1. Te5O4F22 (space group #88): r²SCAN+rVV10 shear modulus of elasticity 7 GPa, Young's modulus of elasticity 18 GPa
2. InTiS2 (space group #166): r2SCAN meta-GGA shear modulus of elasticity 22 GPa, Young's modulus of elasticity 58 GPa
3. Cu5S4 (space group I-42m): r²SCAN+rVV10 shear modulus of elasticity 29 GPa, Young's modulus of elasticity 79 GPa
4. Sc3Se (space group P-6m2): r2SCAN meta-GGA shear modulus of elasticity 43 GPa, Young's modulus of elasticity 106 GPa
5. Ho2GaSe (space group #63): r2SCAN meta-GGA shear modulus of elasticity 53 GPa, Young's modulus of elasticity 130 GPa
6. LiMgTa2N4 (space group #119): r2SCAN meta-GGA shear modulus of elasticity 155 GPa, Young's modulus of elasticity 381 GPa
7. Ba5Nb5O17 (space group #71): r2SCAN meta-GGA shear modulus of elasticity 60 GPa, Young's modulus of elasticity 151 GPa
8. potassium trifluoromethoxide (space group #14): r²SCAN+rVV10 shear modulus of elasticity 10 GPa, Young's modulus of elasticity 27 GPa
9. AgInAl4Se8 (space group #5): r2SCAN meta-GGA shear modulus of elasticity 20 GPa, Young's modulus of elasticity 52 GPa
10. PrPdSb (space group #194): r2SCAN meta-GGA shear modulus of elasticity 35 GPa, Young's modulus of elasticity 92 GPa
11. K2Bi8Se13 (space group #12): r²SCAN+rVV10 shear modulus of elasticity 18 GPa, Young's modulus of elasticity 46 GPa
12. Ta3Cr3N (space group Fd-3m): r²SCAN+rVV10 shear modulus of elasticity 144 GPa, Young's modulus of elasticity 366 GPa
13. Sm2MnTiO6 (space group #14): r²SCAN+U shear modulus of elasticity 77 GPa, Young's modulus of elasticity 201 GPa
14. Y5P4S (space group #139): r²SCAN+rVV10 shear modulus of elasticity 67 GPa, Young's modulus of elasticity 162 GPa
15. Y2AgSe (space group #194): r2SCAN meta-GGA shear modulus of elasticity 26 GPa, Young's modulus of elasticity 70 GPa
16. SmZn12 (space group I4/mmm): r2SCAN meta-GGA shear modulus of elasticity 63 GPa, Young's modulus of elasticity 155 GPa
17. ZrOsGe (space group #189): r2SCAN meta-GGA shear modulus of elasticity 105 GPa, Young's modulus of elasticity 271 GPa
18. ordered In0.5GaAl0.5O3 (space group #8): r²SCAN+rVV10 shear modulus of elasticity 70 GPa, Young's modulus of elasticity 186 GPa
19. CsAgTe (space group #51): r²SCAN+rVV10 shear modulus of elasticity 8 GPa, Young's modulus of elasticity 20 GPa
20. ordered Hg0.2Zn0.8Se (space group #160): r²SCAN+rVV10 shear modulus of elasticity 25 GPa, Young's modulus of elasticity 65 GPa
21. La4O4S3 (space group #38): r²SCAN+rVV10 shear modulus of elasticity 38 GPa, Young's modulus of elasticity 101 GPa
22. Gd2HfN3 (space group #164): r2SCAN meta-GGA shear modulus of elasticity 138 GPa, Young's modulus of elasticity 335 GPa
23. TaGe (space group Immm): r2SCAN meta-GGA shear modulus of elasticity 84 GPa, Young's modulus of elasticity 217 GPa
24. Mg2NbN3 (space group #36): r2SCAN meta-GGA shear modulus of elasticity 52 GPa, Young's modulus of elasticity 137 GPa
25. SbO(PO4) (space group #15): r2SCAN meta-GGA shear modulus of elasticity 52 GPa, Young's modulus of elasticity 133 GPa
26. cubic Laves phase ZrFe2: r2SCAN meta-GGA shear modulus of elasticity 85 GPa, Young's modulus of elasticity 211 GPa; vs measured: shear modulus 75.6 GPa (C15 Laves, polycrystal, corrected for porosity, ultrasonic pulse-echo), Young's modulus 186 GPa (polycrystal, sound velocities)
27. Ruddlesden-Popper Sr3Fe2O6 (space group #139): r2SCAN meta-GGA shear modulus of elasticity 61 GPa, Young's modulus of elasticity 155 GPa
28. Cu2ZnSiSe3S (space group #8): r2SCAN meta-GGA shear modulus of elasticity 33 GPa, Young's modulus of elasticity 86 GPa
29. CaZn2Se3 (space group Cc): r²SCAN+rVV10 shear modulus of elasticity 12 GPa, Young's modulus of elasticity 32 GPa
30. rhombohedral lanthanum aluminum oxide (space group #167): r2SCAN meta-GGA shear modulus of elasticity 110 GPa, Young's modulus of elasticity 280 GPa
31. Sc2Ni2Pb (space group #65): r2SCAN meta-GGA shear modulus of elasticity 30 GPa, Young's modulus of elasticity 80 GPa
32. L21 Ni2MnGe: r2SCAN meta-GGA shear modulus of elasticity 35 GPa, Young's modulus of elasticity 99 GPa